DFT results

hybrid DFT (HSE06) predicts that ZrCaSiGeO<sub>7</sub> (P1, no. 1) (-2.4% biaxial strain in the (001) plane) has a calculated bandgap of 6.5 eV.
DFT (r2SCAN) gives RhAgSi<sub>2</sub> (P2<sub>1</sub>/m, no. 11) a calculated bandgap of 0.0 eV.
hybrid DFT (HSE06) predicts that MgHgSn2As4 (I-4) has a calculated bandgap of 0.4 eV.
N12 gives Ga<sub>4</sub>In<sub>2</sub>Te<sub>3</sub>S<sub>3</sub> (Cm, no. 8) (+6.75% shear strain between [010] and [001]) a calculated bandgap of 1.2 eV.
B1WC predicts that Li<sub>2</sub>Na<sub>2</sub>Rb<sub>2</sub>SbP (Pm, no. 6) has a calculated bandgap of 1.3 eV.
DFT-PBEsol predicts that Mn<sub>2</sub>MgSSe<sub>2</sub> (Imm2, no. 44) (on the lattice of MgZn2SSe2) has a calculated bandgap of 0.0 eV.
DFT (LDA) gives Ni<sub>3</sub>Pd (I4/mmm, no. 139) a calculated bandgap of 0.0 eV.
hybrid DFT (HSE06) gives In<sub>2</sub>Ca<sub>6</sub>O (Fm-3m, no. 225) (-1% biaxial strain in the (110) plane) a calculated bandgap of 0.0 eV.
TASK predicts that In3Ga3S2Te4 (Cm) has a calculated bandgap of 1.8 eV.
DFT (r2SCAN) gives Cu<sub>4</sub>RbFr<sub>3</sub> (Pmmm, no. 47) (+1% biaxial strain in the (001) plane) a calculated bandgap of 0.0 eV.
DFT-PBEsol gives Fe2PdPtTe8 (C2/m) a calculated bandgap of 0.0 eV.
hybrid DFT (HSE06) gives GeSi9C2 (P3m1) a calculated bandgap of 0.0 eV.
DFT (r2SCAN) predicts that HgCd<sub>7</sub>S<sub>7</sub>Se (R3m, no. 160) (-1% uniaxial strain along [0001]) has a calculated bandgap of 0.6 eV.
hybrid DFT (HSE06) predicts that HfFe2Al (Fm-3m) (+2% uniaxial strain along [110]) has a calculated bandgap of 0.0 eV.
DFT-PBEsol predicts that Zn<sub>2</sub>MgO<sub>3</sub> (P3m1, no. 156) has a calculated bandgap of 1.2 eV. Experiment gives Zn2MgO3 (alloy, P63mc) a band gap of 3.99 eV (film, optical transmission).
DFT-PBEsol predicts that PtO2 (Pa-3) has a calculated bandgap of 0.0 eV. In experiments on PtO2 (P-3m1), the band gap is 1.3 eV (film, optical).
DFT (LDA) predicts that ZnCdBa<sub>2</sub>O<sub>2</sub>S<sub>2</sub> (P3m1, no. 156) has a calculated bandgap of 2.1 eV.
hybrid DFT (HSE06) predicts that AlCa<sub>2</sub>AgTe<sub>4</sub> (I-42m, no. 121) has a calculated bandgap of 2.4 eV.
PBEsol+DMFT gives NiVAs (Pnma, no. 62) (+1% uniaxial strain along [100]) a calculated bandgap of 0.0 eV.
DFT-PBEsol gives Al<sub>3</sub>Sc<sub>9</sub>N<sub>2</sub> (P-3m1, no. 164) (at 8 GPa) a calculated bandgap of 0.0 eV.
hybrid DFT (HSE06) gives triclinic Mg2Cd8SeSTe8 (P1) (at a pressure of 3 GPa) a calculated bandgap of 1.9 eV.
HSE06+D3(BJ) gives AlGeS<sub>3</sub> (P-31m, no. 162) a calculated bandgap of 2.5 eV.
hybrid DFT (HSE06) predicts that GaAgSe<sub>2</sub> (Fdd2, no. 43) has a calculated bandgap of 1.4 eV. Experiment gives GaAgSe2 (I-42d) a band gap of 1.83 eV (direct).
optB86b-vdW gives C<sub>6</sub>H<sub>2</sub>Ga<sub>2</sub>Cl<sub>2</sub>O<sub>4</sub> (P-1, no. 2) a calculated bandgap of 1.3 eV.